First-principles data

compound	symmetry	system	experiment	method	remark	result
SrCa2F6	I4/mmm, No. 139	-2% biaxial strain in the (001) plane	-	PBE0	-	calculated band gap 9.75 eV
3R-MoS2	R3m	-0.75% biaxial strain in the (0001) plane	unstrained MoS2 (P63/mmc): highest zone-centre phonon 470 cm⁻¹ (300 K, infrared reflectivity)	PBE+D3(BJ)	without LO-TO splitting	highest zone-center phonon 466 cm-1
coesite (SiO2)	-	-	formation enthalpy -907.6 kJ/mol (coesite, 298 K)	MACE-MPA-0+D3(BJ) (machine-learned potential)	-	formation energy -2.99 eV/atom
ScTaO4	Pnc2, No. 30	+0.8% uniaxial strain along [001]	-	HSE06+D3(BJ)	-	calculated band gap 5.23 eV